Computed values

compound  symmetry  system  functional  bulk elastic modulus [GPa]  experimental value
DyCrO3  Pnma  -  DFT (PBE)  191  -
Li3ScBr6  C2/m  -  r2SCAN meta-GGA  18  -
Na3MoO3F3  R3  -  r2SCAN meta-GGA  51  -
Gd2RhTl8  P4/mmm  -  r2SCAN meta-GGA  59  -
NaSiH3  P63mc  -  r2SCAN meta-GGA  11  -
ScPdBe  P63/mmc  NM calculation  r2SCAN meta-GGA  106  -
CrMn  Pm-3m  -  r2SCAN meta-GGA  86  -
BaNi(CO3)2  R-3c  -  r2SCAN meta-GGA  88  -
Cs2PbF6  P-3m1  -  r2SCAN+rVV10  29  -
Fe23B3C3  R3m  -  r2SCAN meta-GGA  183  -
CsRbPtC2  P-3m1  -  r2SCAN+rVV10  41  -
TlAuS  Pnma  -  r2SCAN+rVV10  29  -
quartz-type AlAsO4  -  -  r2SCAN meta-GGA  35  bulk modulus = 36 GPa (low-quartz type, single crystal, single-crystal X-ray diffraction in diamond-anvil cell)
WReOs2B2  P3m1  -  r2SCAN meta-GGA  371  -
NaAuTe  P63/mmc  -  r2SCAN+rVV10  39  -
HfZr2O2  Amm2  -  r2SCAN meta-GGA  162  -
HfTi5Sb2  P-4m2  -  DFT (PBE)  117  -
RbFe2Pd2As2  C2/m  -  r2SCAN meta-GGA  60  -
NiAuBi2  P-3m1  -  r2SCAN meta-GGA  89  -
N4Te3  Fm-3m  -  r2SCAN+rVV10  9  -
HfCoB4  Cmmm  -  r2SCAN meta-GGA  258  -
VRh3Ge4  Pm  -  r2SCAN meta-GGA  141  -
RbCu3O4  P4/mmm  -  r2SCAN+rVV10  60  -
La2RhIn8  P4/mmm  no spin  r2SCAN meta-GGA  65  -